First-principles data

Task: estimate the HSEsol result for VN (space group No. 139) (using the CrN cell parameters).
Answer: calculated band gap 0.00 eV
Measurements on unstrained VN (NaCl type, Fm-3m) find a band gap of 0 eV (a metal, no gap).

Q: What does PBE give for Si<sub>2</sub>GeO<sub>6</sub> (space group No. 21) (biaxially strained by +1% in the (001) plane)?
A: The conduction-band effective mass is 0.54 m_e.

Task: estimate the LDA result for GeSiC<sub>2</sub> (space group No. 115).
Answer: lowest Γ-point phonon frequency excluding acoustic modes (imaginary reported as negative) 285.9 cm^-1

Task: estimate the rigid-ion Morse (force field) result for SrCaZr2O6 (space group P4mm) (remark: doubtful).
Answer: cell volume per atom 14.2 Å^3/atom

Task: estimate the GW (G₀W₀@PBE) result for BN (space group No. 225).
Answer: calculated minimum direct band gap 6.722 eV
As measured, BN (hexagonal (h-BN), P63/mmc) has a smallest direct gap of 6.45 eV (film, doped, 300 K, photocurrent excitation spectroscopy).

Task: estimate the rev-vdW-DF2 result for PbMgS<sub>2</sub> (space group No. 187).
Answer: N(E) within ~0.2 eV of E<sub>F</sub> 0.220 states/eV per atom

Q: What does vdW-DF-C09 give for Li<sub>2</sub>SbVO<sub>6</sub> (space group No. 148) (remark: without LO-TO splitting)?
A: The maximum zone-center phonon frequency (no LO-TO splitting) is 775 cm^-1.

Q: What does r2SCAN give for Ag<sub>3</sub>Cu<sub>3</sub>Sn<sub>2</sub> (space group No. 25)?
A: The cell volume per atom is 16.6 Å^3/atom.

Task: estimate the revPBE result for CuAu-ordered InGaP2 (space group P-4m2) (+1% biaxial strain in the (001) plane).
Answer: calculated band gap 0.81 eV
As measured, unstrained Ga0.5In0.5P (alloy, F-43m) has a band gap of 1.9 eV (298 K, direct, random alloy (disordered Ga/In)).

Q: What does PBE+D3(BJ) give for W4S5Se3 (space group P3m1) (-3% biaxial strain in the (0001) plane, other dimensions held)?
A: The harmonic average of the effective mass of holes over crystal directions is 1.205 m_e, the E<sub>strain</sub> is 30.82 meV/atom and the average of the two in-plane principal stresses (tension taken as positive) is -9.499 GPa.

Q: What does rigid-ion Morse (force field) give for 3R-CuAlO<sub>2</sub> (biaxially strained by -1.2% in the (0001) plane)?
A: The E<sub>strain</sub> is 3.549 meV/atom and the average of the two in-plane principal stresses (tension taken as positive) is -4.938 GPa.

Task: estimate the PBEsol result for chalcopyrite CuInSe2 (space group I-42d) (+2.25% uniaxial strain along [110]).
Answer: calculated band gap 0.00 eV
Measurements on unstrained CuInSe2 (chalcopyrite, I-42d) find a band gap of 0.98 eV.

Q: What does rev-vdW-DF2 give for SnGe<sub>3</sub>Te<sub>4</sub> (space group No. 6)?
A: The formation energy per atom is -0.11 eV/atom.

Task: estimate the PBE result for Cs3CdCl5 (space group I4/mcm) (remark: doubtful).
Answer: harmonic average of the effective mass of holes over crystal directions 3.154 m_e

Task: estimate the PBE+D3(BJ) result for WMo₂ReS₈ (space group P-6m2).
Answer: unit-cell edge length a 3.147 Å, lattice constant c 24.00 Å, theoretical density 6.602 g/cm³, average nearest-neighbor distance 2.400 Å, shortest Mo nearest-neighbour distance 2.399 Å and first-shell Mo bond distance (max.) 2.401 Å

Task: estimate the PBEsol result for In<sub>2</sub>Al<sub>2</sub>S<sub>3</sub>Se (space group No. 6) (biaxially strained by -1.5% in the (010) plane).
Answer: first-shell Se bond distance (max.) 2.678 Å and ε<sub>⊥</sub> (normal to the (010) plane) 0.720 %

Task: estimate the rigid-ion Morse (force field) result for fresnoite (Ba<sub>2</sub>TiSi<sub>2</sub>O<sub>8</sub>) (biaxially strained by -1.5% in the (100) plane).
Answer: E<sub>strain</sub> 2.670 meV/atom and average of the two in-plane principal stresses (tension taken as positive) -1.993 GPa

Task: estimate the PBE result for α-Co<sub>2</sub>Si.
Answer: net magnetic moment μ 0.13 Bohr magnetons per atom

Task: estimate the PBEsol result for Ca<sub>2</sub>BiTaO<sub>6</sub> (space group No. 87).
Answer: formation energy per atom -2.54 eV/atom

Q: What does PBE0 give for ZrO<sub>2</sub> (space group No. 12)?
A: The calculated band gap is 6.78 eV.
Measurements on ZrO2 (P21/c) find a band gap of 5.5 eV.

Task: estimate the r2SCAN result for HgPbO<sub>3</sub> (space group No. 155).
Answer: unit-cell edge length a 5.842 Å, lattice constant c 14.87 Å, theoretical density 10.33 g/cm³, average nearest-neighbor distance 2.212 Å, shortest Hg nearest-neighbour distance 2.259 Å and first-shell Hg bond distance (max.) 2.259 Å

Q: What does PBE give for NaLiMn<sub>2</sub>S<sub>4</sub> (space group No. 25) (remark: not the ground state)?
A: The first-shell Na bond distance (max.) is 2.864 Å.

Q: What does LDA give for AuCoO<sub>2</sub> (space group No. 166) (remark: doubtful: it includes the strain energy of another functional's geometry)?
A: The formation energy per atom is -1.02 eV/atom.

Task: estimate the WC result for MgHfSi (space group P63/mmc).
Answer: N(E) within ~0.2 eV of E<sub>F</sub> 0.715 states/eV per atom

Q: What does GW (G₀W₀@PBE) give for ε-FeSi (space group P213) (+1% biaxial strain in the (111) plane)?
A: The calculated minimum direct band gap is 0.295 eV.
In experiments on unstrained FeSi (cubic FeSi (B20), P213), the smallest direct gap is 0.07 eV (single crystal, 7 K, spectroscopic ellipsometry).

Task: estimate the LDA result for SnCdO<sub>2</sub> (space group No. 99) (at 1.5 gigapascals).
Answer: harmonic average of the effective mass of holes over crystal directions 0.703 m_e

Task: estimate the r2SCAN result for Na<sub>3</sub>ClI<sub>2</sub> (space group No. 164) (biaxially strained by +3% in the (0001) plane).
Answer: calculated band gap 4.10 eV

Q: What does PW91 give for SnSi7Ge8 (space group P-4m2)?
A: The transverse sound velocity v<sub>t</sub> of the polycrystalline aggregate is 3.547 km/s and the θ<sub>D</sub>^el is 410.4 K.

Q: What does PBEsol give for IrCuAl2 (space group Cmme) (+2.4% biaxial strain in the (010) plane, other dimensions held)?
A: The N(E) within ~0.2 eV of E<sub>F</sub> is 0.092 states/eV per atom, the E<sub>strain</sub> is 19.97 meV/atom and the average of the two in-plane principal stresses (tension taken as positive) is 9.612 GPa.

Task: estimate the r2SCAN result for ZrV<sub>5</sub>CN<sub>5</sub> (space group No. 156) (+2% biaxial (0001) strain at constant perpendicular cell length) (remark: doubtful).
Answer: E<sub>strain</sub> 15.85 meV/atom

Q: What does PBEsol give for HfWN<sub>2</sub> (space group No. 187) (uniaxially strained by +2.4% along [0001])?
A: The cell volume per atom is 11.0 Å^3/atom.

Task: estimate the r2SCAN+rVV10 result for In3GaTe2Se2 (space group P3m1).
Answer: calculated minimum direct band gap 0.695 eV